{"compound": "Sc2Au3P4", "space_group": "P-1", "method": "r2SCAN+rVV10", "V/N [Å3/atom]": 20.8}
{"compound": "AlPt3O2", "space_group": "R-3m", "method": "DFT-r2SCAN", "V/N [Å3/atom]": 12.2}
{"compound": "magnesium molybdate (MgMoO4)", "space_group": "P-1", "observed": "MgMoO4 (C2/m): volume 13.23 Å³/atom (293 K, diffraction)", "method": "DFT-r2SCAN", "V/N [Å3/atom]": 10.9}
{"compound": "ZrMgTe3", "space_group": "I41/amd", "method": "r2SCAN+rVV10", "V/N [Å3/atom]": 31.9}
{"compound": "MnGaPo2", "space_group": "P-3m1", "method": "DFT-r2SCAN", "V/N [Å3/atom]": 33.7}
{"compound": "W3In2N6", "space_group": "P63/mcm", "method": "DFT-r2SCAN", "V/N [Å3/atom]": 11.4}
{"compound": "Tc4Al6La6Sr9O35", "space_group": "Immm", "method": "DFT-r2SCAN", "V/N [Å3/atom]": 12.5}
{"compound": "RhFeNa2O6", "space_group": "P21/c", "method": "r2SCAN+U", "V/N [Å3/atom]": 10.5}
{"compound": "Cu2Sb-type MnAlGe", "space_group": "P4/nmm", "observed": "volume 15.15 Å³/atom (diffraction)", "method": "DFT-r2SCAN", "V/N [Å3/atom]": 14.8}
{"compound": "Ti2CrMn2Li5O10", "space_group": "C2/m", "method": "r2SCAN+U", "V/N [Å3/atom]": 9.6}
{"compound": "Cr3MoMg2C2", "space_group": "P63/mmc", "method": "DFT-r2SCAN", "V/N [Å3/atom]": 13.4}
{"compound": "PdNi3Cr3", "space_group": "C2/m", "method": "DFT-r2SCAN", "V/N [Å3/atom]": 12.3}
{"compound": "SnCrSeO4", "space_group": "P1", "method": "r2SCAN+U+rVV10", "V/N [Å3/atom]": 13.4}
{"compound": "AcSbS3", "space_group": "P21/c", "method": "r2SCAN+rVV10", "V/N [Å3/atom]": 26.3}
{"compound": "Nb2MnS4", "space_group": "P-3m1", "method": "r2SCAN+rVV10", "V/N [Å3/atom]": 17.3}
{"compound": "Ta2MoC2", "space_group": "Immm", "method": "DFT-r2SCAN", "V/N [Å3/atom]": 12.4}
{"compound": "SnBaSb2S6", "space_group": "P21/c", "method": "r2SCAN+rVV10", "V/N [Å3/atom]": 25.4}
{"compound": "FeScRuO5", "space_group": "P2/m", "method": "r2SCAN+U", "V/N [Å3/atom]": 12.0}
{"compound": "CoNiTe3", "space_group": "C2/m", "method": "r2SCAN+rVV10", "V/N [Å3/atom]": 21.9}
{"compound": "V7CrGa4N4", "space_group": "C2/m", "method": "DFT-r2SCAN", "V/N [Å3/atom]": 11.7}
{"compound": "layered perovskite cesium antimony bromide", "observed": "volume 37.80 Å³/atom (diffraction)", "method": "r2SCANh", "V/N [Å3/atom]": 38.5}
{"compound": "PbSi6", "space_group": "P-3m1", "method": "DFT-r2SCAN", "V/N [Å3/atom]": 22.1}
{"compound": "NiCuO2", "space_group": "C2/m", "method": "r2SCAN+U", "V/N [Å3/atom]": 9.6}
{"compound": "LaFeSnO5", "space_group": "P212121", "method": "r2SCAN+U+rVV10", "V/N [Å3/atom]": 13.0}
{"compound": "SnCo2NiO6", "space_group": "Pna21", "method": "r2SCAN+U+rVV10", "V/N [Å3/atom]": 10.4}
{"compound": "Pb2ZrO5", "space_group": "P212121", "method": "r2SCAN+rVV10", "V/N [Å3/atom]": 14.2}
{"compound": "AuGaSiO5", "space_group": "P21/m", "method": "DFT-r2SCAN", "V/N [Å3/atom]": 12.2}
{"compound": "Mo2Ba3As4", "space_group": "Cm", "method": "DFT-r2SCAN", "V/N [Å3/atom]": 29.4}
{"compound": "α-calcium pentafluoroaluminate", "observed": "volume 13.09 Å³/atom (diffraction)", "method": "DFT-r2SCAN", "V/N [Å3/atom]": 13.1}
{"compound": "Tl2Ti2O7", "space_group": "Fd-3m", "method": "r2SCAN+U+rVV10", "V/N [Å3/atom]": 11.8}
{"compound": "SnIn2Ba2N4", "space_group": "C2/c", "system": "ISPIN = 1", "method": "DFT-r2SCAN", "V/N [Å3/atom]": 19.6}
{"compound": "Mg5Si", "space_group": "Cmcm", "method": "DFT-r2SCAN", "V/N [Å3/atom]": 22.0}